DFT results

crystal & space group & system & measured & method & remark & result \\
\hline
NbMnSe$_4$ & P-6m2 & - & - & rev-vdW-DF2 & - & ρ 6.175 g cm⁻³; avg. NN distance r$_{NN}$ 2.533 Å; a 3.407 Å; unit cell dimension c 12.41 Å; average distance from the Mn site to its 6 nearest neighbors 2.468 Å \\
ordered Sn$_{0.5}$Ge$_{0.5}$S & R3m & - & - & rev-vdW-DF2 & - & hole effective mass (harmonic mean over directions) 0.361 mₑ; polycrystalline shear modulus in the Voigt-Reuss-Hill approximation 21.38 GPa; VRH-averaged elastic modulus E 54.75 GPa; elastic stiffness coefficient c$_{11}$ 93.92 GPa; elastic stiffness coefficient c$_{12}$ 25.59 GPa \\
Pb2Sn4S3Se3 & P2/m & +0.8% biaxial strain in the (001) plane & - & DFT-PBEsol & - & longest Sn bond length in the first coordination shell 2.943 Å; out-of-plane strain normal to (001) -0.857 % \\
Mo2Te3S & - & sheet & - & DFT (LDA) & doubtful & electron affinity χ 3.82 eV \\
ordered Al$_{0.5}$Ga$_{0.5}$As & Cm & Cm chemical order, 50% hetero-pairs & - & PET-OMat-S (machine-learned potential) & - & V/N 23.7 Å³/atom \\
cuprite (copper(I) oxide) & - & - & shear modulus = 10.3 GPa (single crystal, ultrasonic), Young's modulus = 30.12 GPa, C44 = 10.9 GPa (4 K, ultrasonic pulse echo) & DFT-PBEsol & - & polycrystalline shear modulus in the Voigt-Reuss-Hill approximation 5.70 GPa; VRH-averaged elastic modulus E 16.86 GPa; elastic stiffness coefficient c$_{44}$ 4.76 GPa \\
Si5C4Ge & I-4 & - & - & DFT-PBE & - & elastic stiffness coefficient c$_{13}$ 101.0 GPa; elastic stiffness coefficient c$_{33}$ 307.7 GPa; elastic stiffness coefficient c$_{44}$ 176.1 GPa; Hill-averaged Poisson ratio 0.174; empirical Vickers hardness estimate 21.03 GPa; longitudinal wave velocity of the polycrystalline aggregate 9.978 km/s \\
GaB3N2P2 & Amm2 & - & - & PET-OMat-S (machine-learned potential) & - & V/N 10.6 Å³/atom \\
Mg2SeTe & R3m & - & - & AM05 & without LO-TO splitting & highest optical phonon frequency at Γ 295 cm⁻¹ \\
digallium pentatelluride (Ga$_2$Te$_5$) & I4/m & - & - & MACE-MPA-0 (machine-learned potential) & - & heat of formation -0.26 eV/atom \\
lead(IV) sulfide (PbS$_2$) & I4/mcm & +1% equibiaxial strain in (100) & - & DFT-PBE & - & strain energy per atom 0.701 meV atom⁻¹; half-trace of the in-plane stress tensor (compression negative) 0.516 GPa \\
ordered Mg$_{0.8}$Cd$_{0.2}$O & R-3m & - & - & MACE-MPA-0 (machine-learned potential) & without LO-TO splitting & highest optical phonon frequency at Γ 574 cm⁻¹ \\
Ga3Al3N4As2 & Pmm2 & +2% uniaxial strain along [010], other dimensions held & - & DFT (r2SCAN) & - & density of electronic states g(E) within roughly 0.4 eV on either side of the Fermi level 0.089 states/eV per atom; strain energy per atom 3.762 meV atom⁻¹; tension-positive uniaxial stress 4.386 GPa \\
ordered Ba$_{0.5}$Sr$_{0.5}$TaO$_3$ & P4/mmm & - & - & DFT-PBE & - & V/N 13.6 Å³/atom \\
Ru$_3$AgSi$_2$ & P6/mmm & - & - & vdW-DF-cx & - & net magnetization 0.24 μ_B/atom \\
TiPbTe$_3$ & R3m & - & - & rev-vdW-DF2 & - & ρ 7.025 g cm⁻³; avg. NN distance r$_{NN}$ 2.876 Å; a 3.999 Å; unit cell dimension c 32.66 Å; average distance from the Te site to its 3 nearest neighbors 2.869 Å \\
alpha-boron suboxide & - & - & - & HSE06@PBE & - & calculated electronic band gap 2.83 eV \\
ordered Mg$_{0.5}$Zn$_{0.5}$O & R-3m & uniaxial strain ∥ [11-20]: -0.5% & - & MACE-MPA-0 (machine-learned potential) & - & lowest q = 0 optical phonon frequency ν$_{opt}$ (minus sign if imaginary) 103.3 cm⁻¹ \\
ZnSnTe$_2$ & - & 2D sheet, biaxially strained in plane by +3% & - & LAK & doubtful & electron affinity χ 4.71 eV \\
Al$_2$O$_2$Se & I4/mmm & - & - & DFT-PBEsol & - & density of electronic states g(E) within roughly 0.2 eV on either side of the Fermi level 0.138 states/eV per atom \\
ordered CoGa$_{0.5}$Al$_{0.5}$ & P4/mmm & +2% equibiaxial strain in (110) & - & AM05 & - & lowest q = 0 optical phonon frequency ν$_{opt}$ (minus sign if imaginary) 163.7 cm⁻¹ \\
SnGe3Se2S2 & Pm & +3% biaxial strain in the (001) plane, other dimensions held & - & HSE06@PBE & - & calculated direct band gap 1.633 eV \\
SnWS$_4$ & Pmma & uniaxial strain ∥ [010]: +1% & - & PBE+D3(BJ) & doubtful & density of electronic states g(E) within roughly 0.4 eV on either side of the Fermi level 0.306 states/eV per atom \\
Sn$_5$Si$_7$ & P3m1 & - & - & DFT-PBEsol & - & ρ 4.265 g cm⁻³; avg. NN distance r$_{NN}$ 2.484 Å; a 4.154 Å; unit cell dimension c 20.58 Å; average distance from the Sn site to its 4 nearest neighbors 2.598 Å \\
Ni$_2$CoFeB$_2$ & Fmm2 & - & - & MS2 & doubtful: it includes the strain energy of another functional's geometry & heat of formation -0.19 eV/atom \\
Al3As2Sb & Cm & +1% biaxial strain in the (001) plane & - & DFT (r2SCAN) & - & a 13.82 Å; b lattice parameter 4.177 Å; unit cell dimension c 11.60 Å; ρ 3.865 g cm⁻³; avg. NN distance r$_{NN}$ 2.502 Å; minimum distance from Sb to its nearest neighbors 2.635 Å \\
Sn2SeTe & Amm2 & -1.5% biaxial strain in the (001) plane & - & rev-vdW-DF2 & - & V/N 28.7 Å³/atom \\
AlIn$_2$P$_2$Sb & I-4m2 & (001)-plane biaxial strain: +1.5%, cell clamped out of plane & - & DFT (LDA) & - & strain energy per atom 5.243 meV atom⁻¹; half-trace of the in-plane stress tensor (compression negative) 2.080 GPa \\
TiNbRu2 & P4/mmm & +2% biaxial strain in the (001) plane, other dimensions held & - & DFT-PBE & - & density of electronic states g(E) within roughly 0.2 eV on either side of the Fermi level 1.022 states/eV per atom; average v$_F$ 3.076 10⁵ m/s; strain energy per atom 17.30 meV atom⁻¹; half-trace of the in-plane stress tensor (compression negative) 8.745 GPa \\
MgGeFe4O8 & F-43m & spins ferromagnetic & - & DFT (r2SCAN) & doubtful: it includes the strain energy of another functional's geometry & heat of formation -1.81 eV/atom \\
magnesium molybdate (MgMoO$_4$) & I4$_1$/amd & - & MgMoO4 (C2/m): volume = 13.23 Å³/atom (293 K, diffraction) & MACE-MPA-0 (machine-learned potential) & - & V/N 13.1 Å³/atom \\
magnesium plumbide (Mg$_2$Pb) & Fm-3m & - & - & DFT (r2SCAN) & without LO-TO splitting & highest optical phonon frequency at Γ 216 cm⁻¹ \\